Computed values

HSEsol predicts that a freestanding sheet of Pb3GeSSe2Te (ε = +1.5% along the shortest lattice translation, zero transverse strain) has a computed smallest direct gap of 1.577 eV.

GW (G0W0 from PBEsol) gives β-indium monoselenide (at 2 GPa) a computed smallest direct gap of 1.071 eV. Experiment gives InSe (P63/mmc) at ambient pressure a band gap of 1.34 eV (12 K, photoluminescence).

HSE06@PBE gives a freestanding sheet of In2Ga2Se3Te a computed smallest direct gap of 1.836 eV.

HSE06@PBE predicts that Bi2TeSe [P3m1] ((0001) biaxial strain, ε∥ = +2%, ε⊥ = 0) (remark: doubtful: the step to a band edge, which was taken from another method's bands, may not hold here) has a computed smallest direct gap of 0.421 eV.

DFT-HSE06 gives HfZrGe2O8 [I-4] a computed smallest direct gap of 5.871 eV.

r2SCAN0 gives Ga2PSb [P-4m2] a computed smallest direct gap of 1.787 eV.

DFT-PBE gives Mg2ZrHfS6 [R3] a computed smallest direct gap of 2.003 eV.

DFT (LDA) predicts that MgZn3O4 [Cm] (-2.4% (100) biaxial strain) has a computed smallest direct gap of 1.261 eV. As measured, MgZn3O4 (alloy, P63mc) has a band gap of 3.83 eV (film, optical absorption).

HSE06@PBE predicts that In4AlGa3P6As2 [Pm] (-2.4% (001) biaxial strain) has a computed smallest direct gap of 0.853 eV.

DFT-PBE gives lutetium niobate [P21] a computed smallest direct gap of 2.996 eV.

DFT-PBE gives Mg5Sn2O7 [C2/m] a computed smallest direct gap of 1.382 eV.

optB86b-vdW predicts that HgZnSiSe2S2 [P-4] (-1.5% (110) biaxial strain) has a computed smallest direct gap of 1.366 eV.

HSE06@PBE gives GeSiO4 [P21212] a computed smallest direct gap of 5.227 eV.

DFT-r2SCAN predicts that CdZnSe2 [P-4m2] ((001) biaxial strain, ε∥ = +3%, ε⊥ = 0) has a computed smallest direct gap of 1.146 eV. Experimentally, unstrained CdZnSe2 (alloy, F-43m) has a band gap of 2.1 eV (experimental value quoted from Adachi's 2009 compilation).

mBJ predicts that Mg2Zn3O5 [Cm] has a computed smallest direct gap of 3.405 eV. In the lab, Zn0.6Mg0.4O (alloy, wurtzite, P63mc) shows an optical gap of 4.35 eV (film, 298 K, direct-gap plot, excitonic edge, barrier layer, optical transmittance).

DFT-PBEsol gives YLuO3 [P63/mmc] (ε = -3.6% along [0001], all other strain components zero) a computed smallest direct gap of 2.987 eV.

DFT-HSE06 gives wurtzite AlN [P63mc] a computed smallest direct gap of 5.377 eV. In the lab, AlN (P63mc) shows a band gap of 6.2 eV (adamantine, 300 K).

HSE06@PBE gives Cs2Pb2Cl3Br3 [Cm] (-0.8% (100) biaxial strain) a computed smallest direct gap of 1.996 eV. In the lab, unstrained CsPbBr1.5Cl1.5 (alloy, Pnma) shows a band gap of 2.6 eV (diffuse reflectance).

HSE06@PBE gives YAlGa2N4 [I-4] (ε_[001] = -0.8%, uniaxial) a computed smallest direct gap of 3.708 eV.

HSE06@PBE predicts that NaHTeO4 [P21/c] has a computed smallest direct gap of 4.288 eV.

LDA (VWN) predicts that SnNCl [P3m1] has a computed smallest direct gap of 0.672 eV.

HSE06@PBE gives Ga2PAs [Pmn21] (ε_[010] = +0.8%, uniaxial) a computed smallest direct gap of 1.927 eV. As measured, GaP0.5As0.5 (alloy, F-43m) has a smallest direct gap of 2.04 eV (polycrystal, 1e+17 carriers per cm³, 300 K, electroreflectance).

HSE06@PBE predicts that LiYSi2O6 [P4/mmm] (at 4 GPa) has a computed smallest direct gap of 7.540 eV.

DFT-r2SCAN gives YSc5In2N8 [R3m] a computed smallest direct gap of 1.672 eV.